zinc blende ZnS (F-43m), neutral H interstitial (H(i)), 32-atom cell / DFT-PBEsol / largest host-atom relaxation distance 0.578 Å
quartz (SiO2) (P3_221), O-site N (N(O)), 5.56% N / DFT-PBEsol / lattice parameter along the a axis 4.952 Å / unit-cell edge length c 5.448 Å / mean dopant–neighbour distance over the 2 closest atoms 1.707 Å / volume change per atom 0.671 %
Zn2GaAl3O8 (Cm), neutral Al vacancy (site 2 of 3), 28-atom cell / PBE0 (remark: doubtful: the moment doesn't fit the electron count, so bands are partly filled on this k-mesh) / theoretical largest Eg near the Fermi energy 3.010 eV / theoretical E_LUMO − E_HOMO 0.000 eV / total spin moment ms of the cell 2 μ_B / maximum atom-resolved spin moment 0.477 μ_B
GeSi3 (Pmn2_1), (100) facet, 7.8 Å film, hydrogen-capped / DFT-PBEsol / theoretical VBM–CBM gap 1.1 eV
Sb2S3 (C2/m) / PBE+D3(BJ) / average volume per atom 24 Å3/atom; vs experimental value: Sb2S3 (Pnma): volume = 24.33 Å³/atom (225 K, diffraction)
face-centered cubic Ti, (110) facet, 4.3 Å film / DFT-PBE / workfunction 3.1 eV; vs experimental value: Ti (P63/mmc): work function = 4.33 eV
WMoSi4 (P4/mmm), (110) surface, 6.8 Å film / optB88-vdW / workfunction 4.5 eV
Al2InGa3Sb6 (P31m), (10-10) facet, 13.1 Å film / DFT-r2SCAN / theoretical smallest direct gap 1.209 eV
TiMo2 (P2_1/m) / DFT-PBE (remark: doubtful: it includes the strain energy of another functional's geometry) / heat of formation -0.1 eV per atom
Zr2Ti3N5 (R-3m), Ti-site Sn (Sn(Ti)) (site 1 of 2), 1 in 12 / DFT-PBEsol / substitutional energy 6.5 eV
PtAgMg (Imma) / LAK / D(E) averaged from about 0.4 eV below to about 0.4 eV above EF 0.361 states/eV per atom
Ag2Ti3TeP6O24 (R3), neutral missing P atom (V(P)) (site 2 of 2), 36-atom cell / DFT-r2SCAN / theoretical largest Eg near the Fermi energy 1.427 eV / theoretical E_LUMO − E_HOMO 0.147 eV
HfZrTi2O8 (Cm), Ti-site vanadium (site 1 of 2), 1 in 6 / DFT-r2SCAN (remark: doubtful) / maximum atom-resolved spin moment 0.758 μ_B
In6AsP2Sb3 (P31m), (10-10) facet, 13.4 Å film / WC (remark: doubtful: it includes the strain energy of another functional's geometry) / surface formation energy 0.4 J/m2
wurtzite MgTe (P63mc), Sb substituting for Te, 1 in 18 / DFT (LDA) / total spin moment ms of the cell 1 μ_B / maximum atom-resolved spin moment 0.470 μ_B
HfNbCN (P3m1) / revTPSS / D(E) averaged from about 0.4 eV below to about 0.4 eV above EF 0.199 states/eV per atom
Ta2C (Fd-3m) / DFT (LDA) / D(E) averaged from about 0.4 eV below to about 0.4 eV above EF 0.677 states/eV per atom
Si3C5 (P-43m) / PET-MAD-S 1.6 (machine-learned potential) / average volume per atom 9 Å3/atom
K3TaNb2O9 (Amm2), neutral K vacancy (site 2 of 2), 30-atom cell / DFT-r2SCAN (remark: doubtful: the moment doesn't fit the electron count, so bands are partly filled on this k-mesh) / total spin moment ms of the cell 0.509 μ_B / maximum atom-resolved spin moment 0.036 μ_B
BaSrHgBi2 (Ima2) / revTPSS (remark: doubtful: it includes the strain energy of another functional's geometry) / heat of formation -0.7 eV per atom
Si4CGe3 (Cm), (010) facet, 3.7 Å film / DFT (LDA) / surface formation energy 0.9 J/m2
Li2MgSnGe2 (R3m) / DFT-PBE / average volume per atom 22 Å3/atom
HfTiN (Cmmm), (010) facet, 7.5 Å film / DFT-PBEsol / surface formation energy 2.8 J/m2
Pb4SnS2Te3 (C2/m), neutral S-on-Pb antisite defect (S(Pb)) (next to 6 Te), 30-atom cell, from the pure elements / SCAN (remark: doubtful: it includes the strain energy of another functional's geometry) / ΔEf 1.8 eV
FeMoSi2 (P2_1) / DFT-PBE / magnetic moment per atom 0.1 μB per atom
HfSSe (C2/m), 2D form, 2 layers / r²SCAN+D3(BJ) / energy of cleavage 0.3 J/m2
wolframite-type ScNbO4 (P2/c), (001) surface, 10.1 Å film / DFT-PBEsol / mean nearest-neighbor separation 1.916 Å / z_max − z_min of the slab's atomic positions 9.275 Å / minimum atomic pair distance r_min 1.815 Å
corundum-type Ti2O3, (0001) facet, 9.3 Å film / PBE+U (remark: doubtful: it includes the strain energy of another functional's geometry) / surface formation energy 1.6 J/m2
LuNi4As2 (P4_2/mnm), (001) facet, 3.7 Å film / SevenNet-0 (machine-learned potential) / surface formation energy 1.6 J/m2
NbP (I41md), (110) surface, 5.9 Å film / DFT-PBEsol / workfunction 3.9 eV
KO3Cl phase II (R3m), (11-20) surface, 14.3 Å film / DFT-r2SCAN / CBM depth below vacuum 0.9 eV
PtCoO2 (R-3m), N substituting for O, 12.5% N / DFT-PBEsol (remark: doubtful) / D(E) averaged from about 0.4 eV below to about 0.4 eV above EF 0.384 states/eV per atom